First-principles data

hexagonal Cu2 In1 [P6/mmm], cell parameters taken from LaCu2 / DFT (LDA) / density of states within about 0.2 eV of the Fermi level 0.397 states/eV per atom / mean Fermi velocity 9.670 10⁵ m/s
hexagonal Mo1 S4 Ta1 [P-6m2], cell parameters taken from MoReS4 / PBE+D3(BJ) / density of states within about 0.2 eV of the Fermi level 0.394 states/eV per atom
zinc-blende SiGe [F-43m], -0.75% biaxial strain in the (001) plane / SevenNet-0 (machine-learned potential) (remark: without LO-TO splitting) / highest zone-center phonon frequency 333 cm⁻¹ [measured: Si0.5Ge0.5 (diamond-type random alloy, Fd-3m): highest zone-centre phonon 490 cm⁻¹ (film, 300 K, Raman scattering)]
SnSiS2Se2 [C2], +1.5% biaxial strain in the (001) plane / CHGNet 0.3.0 (machine-learned potential) / volume 28 Å³ per atom
rhombohedral ordered Mg0.5Cd0.5Sc2Al [R-3m] / DFT (LDA) / lattice constant a 4.790 Å / lattice constant c 23.51 Å / density 3.951 g/cm³ / mean distance to the nearest neighbour 2.915 Å / shortest distance from Cd to its first shell of neighbours 2.908 Å / longest distance from Cd to its first shell of neighbours 2.926 Å
monoclinic Bi4 I1 O4 P1 [C2/m] / DFT (r2SCAN) / density 8.733 g/cm³ / mean distance to the nearest neighbour 2.402 Å / lattice constant a 12.87 Å / lattice constant b 3.879 Å / lattice constant c 8.310 Å / β of the conventional cell 104.1 °
rutile germanium(IV) oxide [P42/mnm], external pressure of 8 GPa / PBEsol+D3(BJ) / hole mass (harmonic mean over directions) 1.247 m_e
GeSn5N8 [Pm] / SevenNet-0 (machine-learned potential) / lowest optical phonon at the zone centre (negative if imaginary) 55.25 cm⁻¹
hexagonal tungsten diboride [P6/mmm], cell parameters taken from MgB2 / BLYP (remark: without LO-TO splitting) / highest zone-center phonon frequency 706 cm⁻¹
cubic perovskite caesium calcium fluoride [Pm-3m], (001)-plane biaxial strain: +3%, cell clamped out of plane / DFT (PBE) / mean electron effective mass 0.47 electron masses
tetragonal ordered SrHf0.5Zr0.5O3 [P4/mbm], under biaxial strain of -2.4% in the (001) plane / DFT (PBE) (remark: doubtful) / hole mass (harmonic mean over directions) 0.827 m_e
monoclinic ordered Ge0.5Si0.5O2 [P21], under biaxial strain of -2.4% in the (100) plane / PET-OMat-S (machine-learned potential) / energy relative to the unstrained cell 2.810 meV/atom / mean in-plane stress, positive in tension -1.230 GPa
trigonal Mo1 Re1 S8 Sn2 [P3m1], +1.2% [11-20] uniaxial strain / rev-vdW-DF2 / density of states within about 0.4 eV of the Fermi level 0.232 states/eV per atom
15R-zinc monosulfide, +1% [1-100] uniaxial strain / DFT (PBE) / volume 20 Å³ per atom [measured: unstrained ZnS (15-layer polytype, R3m): volume 19.85 Å³/atom (diffraction)]
AgLiTa2O6 [R3] / MACE-MPA-0 (machine-learned potential) / bulk modulus 112 GPa
orthorhombic Hf1 O8 Sn3 [C222], cell parameters taken from HfTi3O8 / hybrid DFT (HSE06) / theoretical band gap 5.5 eV